crystal  symmetry  experiment  functional  ΔHf [eV/atom]
RuNa₂H₂F₈  C2/m, no. 12  -  r²SCAN  -2.27
C₁₄H₁₀O₅  P1̄, no. 2  -  r²SCAN+rVV10  -0.35
SnCaSrCl₆  P4₂nm, no. 102  -  r²SCAN+rVV10  -2.26
Y₈P₃Te₄Se  R3̄m, no. 166  -  r²SCAN+rVV10  -1.83
Sn₂Rb₂SbP  P3m1, no. 156  -  r²SCAN+rVV10  -0.41
Cu₂YBa₂F₁₁  P3₂, no. 145  -  r²SCAN  -3.35
In₅AgCa  P4/mmm, no. 123  -  r²SCAN  -0.26
In₄Ni₂MgY  Amm2, no. 38  -  r²SCAN  -0.36
Rh₂NiCr  P4/mmm, no. 123  -  r²SCAN  -0.09
PdY₆Se₂S₃  C2/m, no. 12  -  r²SCAN  -1.94
NpYK₂S₄  P2/m, no. 10  -  r²SCAN+rVV10  -2.05
Mo₂ZnMgN₄  P3̄m1, no. 164  -  r²SCAN  -0.69
Th₄RhTe₂Se  P2/m, no. 10  -  r²SCAN+rVV10  -1.33
CuNaRbF₆  Ima2, no. 46  -  r²SCAN  -2.12
Cu₇Rh₃La₂  P2/m, no. 10  -  r²SCAN  -0.34
PaBiO₄  I4₁/amd, no. 141  -  r²SCAN  -2.83
ZnCuGe₂O₆  C2/c, no. 15  -  r²SCAN  -1.53
Zn₃Ba₄  I4/mmm, no. 139  -  r²SCAN+rVV10  -0.07
IrTaTi₄  C2/m, no. 12  -  r²SCAN  -0.39
BaCdSe₂O₆  Pnma, no. 62  -  r²SCAN  -1.59
Be₄K₁₀O₉  P1̄, no. 2  -  r²SCAN  -1.90
Pt₂RhW₂  C2/m, no. 12  -  r²SCAN  -0.19
AgSr₂Ge₂  C2/m, no. 12  -  r²SCAN  -0.58
thiourea (CH4N2S)  Pnma  formation enthalpy = -89.07 kJ/mol (compiled from the NIST WebBook)  r²SCAN+rVV10  -0.26